Simulation summary

## HfSn2S4Se2, free-standing 2D crystal
HSE06@PBE results
calculated E_g: 1.39 eV

## orthorhombic Si2N2O [Cmc21]
PBE+D3(BJ) results
calculated E_g: 5.05 eV

## InGa3TeSe3 [P3m1], +3% uniaxial strain along [11-20]
B3LYP results
remark: doubtful: the step to a band edge, which was taken from another method's bands, may not hold here
calculated E_g: 0.48 eV

## hexagonal CdTe, biaxially strained by -1% in the (0001) plane
HSE06@PBE results
calculated E_g: 1.29 eV
expt.: CdTe (P63mc): band gap 1.47 eV (film, UV-Vis absorption)

## trigonal ordered Zr0.5Ti0.5S1.5Se0.5 [P3m1], under uniaxial strain of +2% in the [11-20] direction, other dimensions fixed
rev-vdW-DF2 results
calculated E_g: 0.00 eV

## cubic SnF2 [Fm-3m]
HSE06@PBE results
calculated E_g: 4.47 eV

## cubic VCo2Ge [Fm-3m], lattice fixed to that of VCo2Si
PBE results
calculated E_g: 0.00 eV

## GeSb2S2Te2, free-standing 2D crystal, in-plane ε_xx = ε_yy = +1.6%
HSE06@PBE results
calculated E_g: 1.26 eV

## orthorhombic ordered RbSrCl1.5I1.5 [Pmmm]
HSE06@PBE results
calculated E_g: 4.52 eV

## orthorhombic SrTiO3 [Amm2], at 6 gigapascals
GW (G₀W₀@PBE) results
calculated E_g: 3.40 eV
expt.: SrTiO3 (cubic perovskite, Pm-3m) at ambient pressure: band gap 3.2 eV

## GaIn3N4 [Pm], +1% biaxial strain in the (001) plane
LDA results
calculated E_g: 0.00 eV

## rhombohedral PbSiGe2 [R3m], lattice fixed to that of SnSiGe2
PBE results
calculated E_g: 0.00 eV

## zincblende BP [F-43m], uniaxial strain ∥ [110]: -1%
GW (G₀W₀@PBEsol) results
calculated E_g: 1.81 eV
expt.: unstrained BP (F-43m): band gap 2.1 eV

## NbMoS4, free-standing 2D crystal, +1% in-plane uniaxial strain perpendicular to the shortest lattice vector
PBEsol results
calculated E_g: 0.00 eV

## InGaAlAs3 [P3m1]
PBE0 results
calculated E_g: 1.70 eV

## trigonal In3N2P [P3m1]
LAK results
calculated E_g: 0.00 eV

## orthorhombic ordered Hg0.5Cd0.5Se0.5Te0.5 [Pmm2], biaxially strained by -3% in the (010) plane
PBEsol+D3(BJ) results
calculated E_g: 0.00 eV

## trigonal ordered AlP0.5As0.5 [P3m1], biaxially strained by +3.6% in the (0001) plane
HSE06@PBE results
calculated E_g: 1.93 eV

## rhombohedral PbMg3S4 [R3m]
PBE results
calculated E_g: 1.58 eV

## trigonal Cd3H4O5 [P-3m1]
GW (G₀W₀@PBE) results
calculated E_g: 1.90 eV

## cubic CaF2 [Fm-3m], biaxially strained by +2% in the (001) plane, cell otherwise fixed
PBE0@PBE results
calculated E_g: 9.98 eV
expt.: unstrained CaF2 (Fm-3m): band gap 12.0 eV

## tetragonal SnWO5 [I4mm], at 3 gigapascals
B3LYP results
calculated E_g: 3.86 eV

## tetragonal TlAlH4 [I-4m2]
HSE06@PBE results
calculated E_g: 3.17 eV

## tetragonal PbTiO3 [P4mm], +1.6% biaxial strain in the (001) plane
PBEsol results
calculated E_g: 1.64 eV

## monoclinic GeSi2N4 [P21/m], biaxially strained by -0.8% in the (001) plane
HSE06@PBE results
calculated E_g: 4.95 eV

## HfTi3N4 [P4/mmm], +1% biaxial strain in the (001) plane, other dimensions held
PBE results
calculated E_g: 0.00 eV

## hexagonal LiSrP [P-62m]
r²SCAN+rVV10 results
calculated E_g: 1.63 eV

## chalcopyrite NaPN2 [I-42d]
PBE0@PBE results
calculated E_g: 6.89 eV

## Zn5S4Te [I-4m2]
HSE06 results
calculated E_g: 2.14 eV

## monoclinic FeTaTe4 [P2/m]
LAK results
calculated E_g: 0.00 eV

## monoclinic BaBiO3 [C2/m], +1% uniaxial strain along [010]
BLYP results
remark: doubtful: the gap is so narrow that the bands may be crossed or inverted
calculated E_g: 0.13 eV

## trigonal ordered Ge0.875Si0.125 [P3m1], uniaxial strain ∥ [11-20]: -2.25%
r²SCAN0 results
calculated E_g: 1.40 eV